Simulation summary

In4AsP3 in P-43m was studied in HSE06, where its calculated energy band gap equals 1.15 eV.

a (131)-oriented orthorhombic Ag2S3 surface in #43 was studied in r2SCAN, where its surface energy γ equals 0.24 J/m².

Within r2SCAN, Sc2MgO in R-3m is found to have a calculated energy band gap of 0.00 eV.

Al2CS in R-3m was studied in DD-RSH-CAM, where its calculated energy band gap equals 3.78 eV.

YTiGe in I4/mmm was studied in vdW-DF-cx, where its mean atomic volume equals 20.4 A^3/atom. In the lab, it shows a volume of 20.85 Å³/atom (diffraction).

Co10GeB3 in Fm-3m was studied in r2SCAN, where its enthalpy of formation equals -0.08 eV atom⁻¹.

Within HSE06, orthorhombic RbLaF4 in #62 is found to have a calculated direct band gap of 9.21 eV.

Within r²SCAN+rVV10, Ag7Sn in P-6m2 is found to have a weighted surface energy γ̄ (Wulff shape) of 1.097 J/m², a surface area fraction of the dominant form on the equilibrium crystal shape of 35 %, an equilibrium crystal shape (ECS) flatness of 1, a Wulff shape elongation of 1.05, a sphericity of the Wulff shape of 0.95 and an energy of formation for a particle 5 nanometres in size of 0.153 eV atom⁻¹.

Within r2SCAN, a (201)-oriented tetragonal Pr2NdSi2 surface in #127 is found to have a surface energy γ of 1.03 J/m².

monoclinic In31AsTe32S16 in #8 was studied in HSEsol, where its net spin moment equals 0.00 μ_B/atom.

Within the study of adsorption in the RPA (on RPBE's orbitals and r²SCAN+rVV10's structures), a (001)-oriented tetragonal AgIn3As2S2 surface in #115 (sites: 1) is found to have a ΔE_ads of CO at the RPA level of 0.09 eV.

orthorhombic CdAlSbTe in #31 was studied in HSE06+D3, where its mean atomic volume equals 30.5 A^3/atom.